Computed values

rhombohedral Sr2SbBr (space group R-3m); r²SCAN; cell parameter a: 4.802 Å; lattice parameter c: 22.26 Å; theoretical density: 4.225 g/cc; average nearest-neighbor distance ⟨d_NN⟩: 3.290 Å; mean interatomic distance between antimony and its 6 nearest neighbouring atoms: 3.241 Å
triclinic Ge2S3Se (space group P1); r²SCAN+D3(BJ); cell parameter a: 5.878 Å; b lattice parameter: 5.930 Å; lattice parameter c: 6.417 Å; theoretical density: 3.313 g/cc; average nearest-neighbor distance ⟨d_NN⟩: 2.252 Å; mean interatomic distance between germanium and its 4 nearest neighbouring atoms: 2.263 Å
Zr2Ir (space group I4/mcm); r²SCAN; cell parameter a: 6.504 Å; lattice parameter c: 5.779 Å; theoretical density: 10.18 g/cc; average nearest-neighbor distance ⟨d_NN⟩: 2.805 Å; d_min(Zr–first shell): 2.805 Å; maximum distance from Zr to its first-shell neighbors: 3.668 Å [experiment: a = 6.51 Å (polycrystal, powder X-ray diffraction)]
Cu2ZnAsS4 (space group I-42m); r²SCAN; cell parameter a: 5.369 Å; lattice parameter c: 10.71 Å; theoretical density: 4.256 g/cc; average nearest-neighbor distance ⟨d_NN⟩: 2.301 Å
HfTi2InB (space group P4/mmm); r²SCAN; cell parameter a: 4.353 Å; lattice parameter c: 4.536 Å; theoretical density: 7.724 g/cc; average nearest-neighbor distance ⟨d_NN⟩: 2.375 Å
orthorhombic SiC (space group Cmmm); r²SCAN+D3(BJ); cell parameter a: 3.792 Å; b lattice parameter: 9.625 Å; lattice parameter c: 3.141 Å; theoretical density: 2.323 g/cc; average nearest-neighbor distance ⟨d_NN⟩: 1.620 Å; d_min(C–first shell): 1.369 Å [experiment: SiC (hexagonal, P63mc): density 3.17 g/cm³ (single crystal, specific gravity)]
hexagonal Hf4AuGaN2 (hafnium gold gallium nitride) (space group P-6m2); r²SCAN; cell parameter a: 3.231 Å; lattice parameter c: 13.82 Å; theoretical density: 13.40 g/cc; average nearest-neighbor distance ⟨d_NN⟩: 2.404 Å
Cu2CdGeS2Se2 (space group Fmm2); r²SCAN; cell parameter a: 7.947 Å; b lattice parameter: 7.973 Å; lattice parameter c: 10.79 Å; theoretical density: 5.189 g/cc; average nearest-neighbor distance ⟨d_NN⟩: 2.342 Å; mean interatomic distance between sulfur and its 4 nearest neighbouring atoms: 2.356 Å